Simulation summary

BiInSe2Te, free-standing 2D crystal, biaxially strained in plane by +1%
functional: PBE0@PBE
calculated E_g: 2.1 eV

Sc2Te3, free-standing 2D crystal
functional: LDA
E_vac − E_VBM: 5.4 eV

SiSSe (P3m1), on the lattice of GeSSe
functional: MACE-MPA-0+D3(BJ) (machine-learned potential)
G_H: 18.80 GPa
Young's modulus E in the Hill approximation: 46.77 GPa
elastic modulus C11: 115.6 GPa
elastic modulus C12: 32.54 GPa
elastic modulus C13: 3.72 GPa
elastic modulus C33: 30.30 GPa

Mg2CdZnTe4 (P1, no. 1)
functional: GGA-PBE
density ρ: 4.547 g/cm3
avg. NN distance r_NN: 2.755 Å
a-axis lattice constant: 8.745 Å
b lattice parameter: 8.754 Å
c-axis lattice parameter: 9.129 Å

AuBiZr2O6 (P4/mmm, no. 123)
functional: GGA-PBEsol
formation energy: -2.1 eV atom⁻¹

CdGa (Pnma, no. 62)
functional: GGA-PBEsol
volume per atom: 20 Å3/atom

FeNiF4 (Cmmm, no. 65)
functional: revPBE
magnetic moment per atom: 0.4 μB/atom

TiZr2O6 (P-3m1, no. 164)
functional: GGA-PBEsol
formation energy: -3.3 eV atom⁻¹

LaAu2Si2 (I4/mmm, no. 139)
functional: GGA-PBE
formation energy: -0.7 eV atom⁻¹

Sr2ZrVO6 (P4/mmm, no. 123)
functional: HSE
calculated E_g: 0.0 eV

Cd4STe2Se (Pmm2, no. 25)
functional: r²SCAN
volume per atom: 31 Å3/atom

TaNb5N6 (P-6m2, no. 187)
functional: MACE-MPA-0 (machine-learned potential)
G_H: 182.5 GPa
Young's modulus E in the Hill approximation: 466.2 GPa
elastic modulus C11: 603.2 GPa
elastic modulus C12: 205.0 GPa
elastic modulus C13: 235.7 GPa
elastic modulus C33: 576.1 GPa

V2WMo (Fm-3m, no. 225)
functional: GGA-PBEsol
density of electronic states g(E) within roughly 0.2 eV on either side of the Fermi level: 0.686 states/eV per atom
avg. Fermi velocity v_F: 6.372 10⁵ m/s
G_H: 71.12 GPa
Young's modulus E in the Hill approximation: 195.2 GPa
elastic modulus C11: 410.4 GPa
elastic modulus C12: 176.5 GPa

Na2AlBC2 (P-6m2, no. 187), at 2 gigapascals
functional: PET-OMat-S (machine-learned potential)
volume per atom: 12 Å3/atom

MnTiCl6, free-standing 2D crystal, biaxially strained in plane by -2.4%
functional: GGA-PBEsol
calculated E_g: 0.6 eV

cubic perovskite MgSnO3
functional: PET-MAD-S 1.6 (machine-learned potential)
bulk modulus K: 178 GPa

ScInN2 (Pm, no. 6), [100] axis strained uniaxially by -3%
functional: PET-OMat-S (machine-learned potential)
volume per atom: 12 Å3/atom

LuYOsCu (F-43m)
functional: GGA-PBE
density of electronic states g(E) within roughly 0.2 eV on either side of the Fermi level: 0.556 states/eV per atom
avg. Fermi velocity v_F: 5.491 10⁵ m/s

KNiPS4 (P4_2/mnm, no. 136)
functional: r²SCAN
remark: doubtful
directionally averaged hole effective mass (harmonic mean): 4.332 m_0

WMoO6, free-standing 2D crystal
functional: HSEsol
remark: doubtful
EA: 7.4 eV

diamond cubic Si (Fd-3m), at 1.5 GPa
functional: GW (G0W0@PBE)
calculated E_g^dir: 3.195 eV
lab value: Si (Fd-3m) at ambient pressure: smallest direct gap = 3.5 eV (single crystal, approximate)

RbCuAlN2 (P-4m2, no. 115), +0.5% (001) biaxial strain
functional: LDA
magnetic moment per atom: 0.2 μB/atom

GeSi2 (Imm2), -0.8% biaxial strain in the (001) plane
functional: r²SCAN
volume per atom: 21 Å3/atom

PbSb2O6-type SrSb2O6 (P-31m), +3% biaxial strain in the (0001) plane, other dimensions held
functional: GLLB-SC
calculated E_g: 4.7 eV
lab value: unstrained SrSb2O6 (P-31m): band gap = 5.0 eV (powder, optical)

NaAsNF (R3m, no. 160)
functional: GGA-PBEsol
formation energy: -0.9 eV atom⁻¹

Sn5Ge7Si4 (P3m1)
functional: MACE-MPA-0 (machine-learned potential)
volume per atom: 26 Å3/atom

WMoC2 (R-3m, no. 166)
functional: GGA-PBEsol
density ρ: 12.32 g/cm3
avg. NN distance r_NN: 2.167 Å
a-axis lattice constant: 3.074 Å
c-axis lattice parameter: 15.01 Å
avg. NN distance at the W site (6 neighbors): 2.163 Å

Sc2PbZrO6 (Pmn2_1, no. 31), [100] axis strained uniaxially by +1.5%
functional: MACE-MPA-0 (machine-learned potential)
strain-induced change in total energy: 1.359 meV atom⁻¹
applied uniaxial stress (σ > 0 for tension): 2.221 GPa

CdZnTe2 (P-4m2, no. 115)
functional: r²SCAN
volume per atom: 32 Å3/atom

Nb5Si3 (P63/mcm)
functional: GGA-PBE
volume per atom: 16 Å3/atom
lab value: Nb5Si3 (I4/mcm): volume = 16.03 Å³/atom (diffraction)

cubic perovskite LaAlO3, [110] axis strained uniaxially by +3%
functional: GGA-PBE
calculated E_g^dir: 3.298 eV
lab value: unstrained LaAlO3 (R-3c): band gap = 5.6 eV (single crystal, optical measurement)

Ga4Se3S (P3m1, no. 156)
functional: GW (G0W0@PBE)
calculated E_g: 1.9 eV